When rock-salt NaBr (Fm-3m) is calculated with PBEsol+D3, the volume is 25.4 Å³/atom. Measurements on it find a volume of 26.65 Å³/atom (305 K, diffraction). We ran MACE-MPA-0 (machine-learned potential) on Sr<sub>2</sub>SnTiO<sub>6</sub> (#87) and found that its volume is 12.9 Å³/atom.